Calculations on MgGeO3 (Pmma) with rev-vdW-DF2 yield an average electron effective mass of 0.32 m0.
Calculations on tetragonal LiCd2GaS4 (I-42m) (+3% biaxial strain in the (001) plane) with PET-OMat-S (machine-learned potential) yield a strain energy of 5.927 meV/atom and a mean in-plane normal stress in the tension-positive convention of 1.268 GPa.
Calculations on MgBePb2P4 (I-4) with rSCAN yield a theoretical lowest direct bandgap of 0.525 eV.
With MS0, we obtain for AgHg2AlSe2S2 (Cm) (remark: doubtful) a m_h* (harmonic average over directions) of 0.254 m0.
With SevenNet-l3i5 (machine-learned potential), we obtain for hexagonal AgLa2C3O9F (P-6m2) a lowest Γ-point phonon frequency excluding acoustic modes (imaginary reported as negative) of 56.81 cm^-1.
With optB88-vdW, we obtain for orthorhombic Pd3Au (Pmm2) a D(E) averaged from about 0.2 eV below to about 0.2 eV above E_F of 1.763 states/eV per atom and an energy relative to the Pm-3m phase of 44.11 meV/atom.
With r2SCAN meta-GGA, we obtain for orthorhombic Rb3NbO4 (Imm2) a heat of formation of -2.31 eV per atom.
In experiments on TiTe2 (P-3m1), the band gap is 0 eV (metallic, no gap). Calculations on cubic TiTe2 (Fd-3m) with mBEEF yield a theoretical band-gap energy of 0.00 eV.